Calculated properties

| crystal | symmetry | system | theory | remark | result | lab value |
|---|---|---|---|---|---|---|
| rhombohedral CdCo2SnO6 | R3 | - | PBEsol | - | mean electron effective mass 2.42 m_e | - |
| monoclinic Sn2HfGeSi2N8 | Cm | -1.6% uniaxial strain parallel to [001] | PBEsol | - | volume 10.9 Å³/atom | - |
| tetragonal Cs2SnPbCl6 | P4/mmm | - | LDA | - | theoretical smallest direct gap 0.631 eV | - |
| rhombohedral Bi | - | (0001)-plane biaxial strain: -0.5% | r2SCAN | - | strain normal to the (0001) plane 0.804 % | - |
| monoclinic ordered AlP0.5As0.5 | C2 | - | PBE | - | bulk modulus 75 GPa | - |
| monoclinic Sn2VMn3O8 | C2/m | - | PBE+U | - | largest spin moment on one atom 4.610 μB | - |
| orthorhombic MnPtTe2 | Pmma | - | PBEsol | - | volume 20.6 Å³/atom | - |
| orthorhombic Al3PAs2 | C222 | - | LDA | doubtful: it includes the strain energy of another functional's geometry | formation energy -0.50 eV/atom | - |
| rhombohedral LuSbO3 | R-3 | - | PBEsol | doubtful | hole mass (harmonic mean over directions) 3.310 m_e | - |
| Zn7S4Se3 | R3m | - | optB88-vdW | - | theoretical band gap 1.36 eV | - |
| triclinic K6FeSi2O8 | P-1 | - | PBE+U | - | lattice constant a 6.320 Å; lattice constant b 6.822 Å; lattice constant c 7.682 Å | - |
| hexagonal RbAlSiO4 | P63 | keeping the KAlSiO4 lattice | PBE | - | hole mass (harmonic mean over directions) 1.960 m_e | - |
| rhombohedral CaMgOS | R3m | - | GW (G₀W₀@PBEsol) | - | theoretical smallest direct gap 3.777 eV | - |
| orthorhombic Fe2CoPtNi8 | Amm2 | - | PBE | - | net magnetic moment 1.06 μB/atom | - |
| trigonal YBiIn2O6 | P-3m1 | (0001)-plane biaxial strain: +1.5% | HSE06@PBE | - | theoretical band gap 2.38 eV | - |
| W2MoS4Se2 | - | 2D form, -1.5% in-plane biaxial strain | r2SCAN | doubtful | electron affinity 4.04 eV | - |
| rock-salt MgS | - | (001)-plane biaxial strain: +1% | WC | - | mean electron effective mass 0.35 m_e | - |
| cubic K2SnCl6 | Fm-3m | - | HSE06@PBE | - | theoretical band gap 3.73 eV | - |
| Zr2SeTe3 | P3m1 | - | LDA | - | density of states within about 0.4 eV of the Fermi level 0.474 states/eV per atom | - |
| orthorhombic LiC | Immm | (001)-plane biaxial strain: -2% | GLLB-SC | doubtful | mean electron effective mass 0.73 m_e | - |
| BaFe2PAs | I4mm | +1.5% biaxial strain in the (110) plane | PET-MAD-S 1.6 (machine-learned potential) | - | energy relative to the unstrained cell 4.278 meV/atom; mean in-plane stress, positive in tension 2.452 GPa | - |
| rock-salt HfC | - | - | PBEsol | - | formation energy -1.03 eV/atom | formation enthalpy = -52.3 kcal/mol (298 K) |
| TiZn2 | Fd-3m | started as Fd-3m | PBEsol | - | net magnetic moment 0.35 μB/atom | - |
| tetragonal Tl2Te5 | I4/m | - | PBEsol | - | shear modulus (Hill average) 10.92 GPa; Young's modulus (Hill average) 27.46 GPa; elastic constant C11 38.18 GPa; elastic constant C12 5.63 GPa; elastic constant C13 9.81 GPa; elastic constant C33 44.21 GPa | - |
| cubic BaSnO3 | - | - | PBEsol | - | volume 14.0 Å³/atom | volume = 13.87 Å³/atom (diffraction) |
| AgO | I41/a | +3% biaxial strain in the (100) plane, other dimensions held | PBEsol | - | mean distance to the nearest neighbour 2.049 Å; shortest distance from O to its first shell of neighbours 2.029 Å; longest distance from O to its first shell of neighbours 2.106 Å | - |
| trigonal SnO2 | P3121 | - | PBEsol | - | volume 16.4 Å³/atom | SnO2 (P42/mnm): volume = 11.91 Å³/atom (diffraction) |
| B2 CoAl | - | (001)-plane biaxial strain: +0.5% | CHGNet 0.3.0 (machine-learned potential) | - | energy relative to the unstrained cell 0.371 meV/atom; mean in-plane stress, positive in tension 1.037 GPa | - |
| rhombohedral MgGeSb2 | R3m | - | LDA | - | volume 30.9 Å³/atom | - |
| orthorhombic Sn2GeSiS8 | Cmm2 | - | MACE-MPA-0 (machine-learned potential) | - | volume 21.7 Å³/atom | - |
| orthorhombic InSbPAs | Pmm2 | keeping the InGaPAs lattice | PBE+SOC | - | density of states within about 0.2 eV of the Fermi level 0.483 states/eV per atom | - |
| trigonal Sc2Ge2Te5 | P-3m1 | - | B3LYP | - | theoretical band gap 1.61 eV | - |